GdCr2Al20 (Fd-3m): calculated and measured properties

### Volume
| source | value | notes |
|---|---|---|
| experiment | 16.43 Å³/atom | 293 K, diffraction |
| DFT-r2SCAN | 16.08 Å³/atom | calculated |